Computed values

compound, space group, theory, mean atomic volume [Å³ per atom], observed
CaF2, Fm-3m, PBEsol, 13.3, volume = 13.58 Å³/atom (diffraction)